MACE-MPA-0 (machine-learned potential) run on hafnium tin sulfide (HfSnS4) (Imma), biaxially strained by -0.75% in the (010) plane finished: E(ε) − E(0) = 0.776 meV per atom, mean in-plane stress (negative in compression) = -0.698 GPa
GGA-PBEsol run on magnesium cadmium carbide (MgCdC12) (P6/mmm) finished: crystal density = 2.788 g/cm^3, average nearest-neighbour interatomic distance = 1.655 Å, lattice parameter a = 4.313 Å
GGA-PBE run on AlBN2 (P3m1) finished: lattice parameter a = 2.870 Å, lattice parameter c = 4.682 Å, crystal density = 3.271 g/cm^3, average nearest-neighbour interatomic distance = 1.649 Å
DFT-LDA run on vanadium copper germanide (VCu2Ge) (P4/mmm), keeping the VZn2Ge lattice finished: theoretical bandgap energy = 0.00 eV
GGA-PBE run on Cl2H4MnO2 (C2/m) finished: crystal density = 2.096 g/cm^3, average nearest-neighbour interatomic distance = 1.388 Å, lattice parameter a = 8.166 Å, lattice constant b = 8.692 Å, lattice parameter c = 3.755 Å, lattice angle β of the conventional cell = 105.7 °; vs measured: density 2.272 g/cm³ (pycnometry), a = 7.406, b = 8.803, c = 3.688 Å (298 K, X-ray powder diffraction, on the paper's own axes)
PET-MAD-S 1.6 (machine-learned potential) run on tin germanide (SnGe) (P6_3/mmc) finished: V/N = 24.5 A^3/atom
WC run on Cd4S3Se (P-43m), uniaxial strain ∥ [110]: +2% finished: theoretical direct gap Eg,dir = 0.644 eV
MACE-MPA-0 (machine-learned potential) run on α-Br3CsPb, under an applied pressure of 1.5 GPa finished: V/N = 40.7 A^3/atom; vs measured: Br3CsPb (Pm-3m) at ambient pressure: volume 40.45 Å³/atom (diffraction)
PET-MAD-S 1.6+D3(BJ) (machine-learned potential) run on HfSSe (P-3m1), 38% unlike-species pairs, P-3m1 ordering finished: formation enthalpy = -1.72 eV/atom
GGA-PBEsol run on yttrium tantalum niobium oxide (Y2TaNbO8) (P2), under an applied pressure of 12 GPa (remark: doubtful: the k-points may have missed a band edge, or a crossing of bands) finished: conduction-band effective mass = 2.84 m_e
LAK run on Hf2SnSiO8 (I-4m2), -1.5% biaxial strain in the (001) plane (remark: doubtful) finished: hole eff. mass (directional harmonic avg.) = 1.491 m_e
revPBE run on InSn intermetallic (Cmme) finished: formation enthalpy = 0.04 eV/atom
GFN1-xTB (tight binding) run on indium aluminum phosphide (InAlP2) (P-4m2), biaxially strained by -1% in the (001) plane finished: E(ε) − E(0) = 1.312 meV per atom, mean in-plane stress (negative in compression) = -0.887 GPa
HSE06@PBE run on Cd2SeTe (P-4m2) finished: theoretical bandgap energy = 1.14 eV
GGA-PBE run on zinc copper rhodium oxide (ZnCuRh4O8) (F-43m), biaxially strained by -1.2% in the (111) plane finished: D(E) averaged from about 0.4 eV below to about 0.4 eV above EF = 0.393 states/eV per atom, E(ε) − E(0) = 2.526 meV per atom
GGA-PBEsol run on Br3Cl3Cs2Cu2 (Cm), uniaxial strain ∥ [010]: +1.6% finished: largest atomic spin magnetic moment = 0.466 μB
GGA-PBE run on YFe2Al10 (Cmcm) finished: theoretical E_CBM − E_VBM over the mesh k-points only (may exceed the true Eg, taken as 0 if below 0.1 eV) = 0.00 eV
GGA-PBE run on PdAu (Fd-3m) (remark: doubtful: it includes the strain energy of another functional's geometry) finished: formation enthalpy = -0.07 eV/atom
SevenNet-l3i5 (machine-learned potential) run on copper zinc oxide (CuZn2O3) (Imm2) (remark: without LO-TO splitting) finished: highest-frequency Γ mode without LO–TO splitting = 472 cm^-1
GGA-PBE run on CdGe2MgO6 (R3) finished: hole eff. mass (directional harmonic avg.) = 2.337 m_e
MACE-MPA-0 (machine-learned potential) run on lutetium yttrium titanium oxide (LuYTi2O6) (P4/mmm) finished: formation enthalpy = -3.06 eV/atom
MACE-MPA-0 (machine-learned potential) run on AsIn4P2Sb (P-4m2), biaxially strained by +0.75% in the (001) plane (remark: without LO-TO splitting) finished: highest-frequency Γ mode without LO–TO splitting = 292 cm^-1
r²SCAN run on δ-NNb finished: D(E) averaged from about 0.2 eV below to about 0.2 eV above EF = 0.476 states/eV per atom
LDA (VWN) run on IrMn intermetallic (P4/mmm) (remark: not the ground state) finished: net spin moment = 0.51 μB/atom
PET-MAD-S 1.6 (machine-learned potential) run on PtPdNi2Si4 (Pm), -1.2% biaxial strain in the (001) plane finished: V/N = 13.2 A^3/atom
GGA-PBE run on gamma-Mg2O4Si finished: lowest zone-centre optic mode frequency (negative when imaginary) = 196.2 cm^-1
rev-vdW-DF2 run on Se6Sn5Te4 (P3m1) finished: formation enthalpy = -0.22 eV/atom
r²SCAN run on GaNbO4 (P21/c) finished: theoretical direct gap Eg,dir = 2.705 eV
r²SCAN run on AsIn2P (P-4m2) finished: formation enthalpy = -0.38 eV/atom
GGA-PBEsol run on CaGe6N8 (Imm2) finished: theoretical direct gap Eg,dir = 3.164 eV
MACE-MPA-0 (machine-learned potential) run on Li2PdH4 (I4/mmm), +3% biaxial strain in the (001) plane finished: V/N = 10.3 A^3/atom
r²SCAN run on lead hafnium nitride (PbHfN2) (P4/nmm) finished: V/N = 16.1 A^3/atom